Calculated properties

Within r2SCAN meta-GGA, Y6N5 (space group C2/m) is found to have a modulus of elasticity in shear of 102 GPa and a Young modulus of 247 GPa.

LaScGa (space group P4/nmm) was studied in r2SCAN+rVV10, where its cell volume per atom equals 26 Å^3/atom.

CdSb4Se7 (space group P-3m1) was studied in r2SCAN+D4, where its net magnetization equals 0.0 μB/atom.

CsSmCdTe3 (space group Cmcm) was studied in r2SCAN+rVV10 (remark: 4f levels left out), where its calculated band-gap energy equals 1.8 eV.

FeGa8Sn7F40 (space group C2) was studied in r2SCAN meta-GGA, where its enthalpy of formation equals -2.7 eV atom⁻¹.

Within r2SCAN meta-GGA, the (120) surface of Zr2Ni3 (space group Fdd2) (no spin) is found to have a surface energy of 2.2 J/m^2.

MgZn2S3 (space group Cmc21) was studied in r2SCAN+rVV10, where its cell volume per atom equals 20 Å^3/atom.

The (0001) surface of In2GeTe (space group R-3m) was studied in r2SCAN+rVV10, where its surface energy equals 0.1 J/m^2.

Within r2SCAN meta-GGA, the (210) face of WFeB (space group Pnma) (remark: on (210), O next to W, H to B and W) is found to have a dissociation barrier of adsorbed H2O (r2SCAN) of 0.77 eV and a r2SCAN transition-state energy for H2O dissociation of -0.2 eV.

The (112) surface of MgAlSi (space group Pnma) was studied in r2SCAN meta-GGA, where its E_vac − EF equals 4.0 eV.

The (103) face of defect chalcopyrite HgGa2Te4 (space group I-4) was studied in r2SCAN+rVV10, where its surface energy equals 0.5 J/m^2.

ZrTaSi (space group Pnma) was studied in GGA-PBEsol, where its calculated density equals 9.47 g/cm³, its ΔE vs. competing phases equals -28 meV/atom and its D(EF) equals 0.63 per eV per atom.

Ba2Cu2O3 (space group C2/m) was studied in r2SCAN meta-GGA, where its bulk elastic modulus equals 52 GPa.

LuNiP (space group P63/mmc) was studied in r2SCAN meta-GGA, where its calculated band-gap energy equals 0.0 eV.

Within r2SCAN meta-GGA, RbCu2TaTe4 (space group Ama2) is found to have a modulus of elasticity in shear of 9 GPa and a Young modulus of 24 GPa.

As measured, Tl4V2O7 (P-3m1) has a volume of 18.17 Å³/atom (293 K, diffraction). Tl4V2O7 (space group P-3m1) was studied in r2SCAN+rVV10, where its cell volume per atom equals 18 Å^3/atom.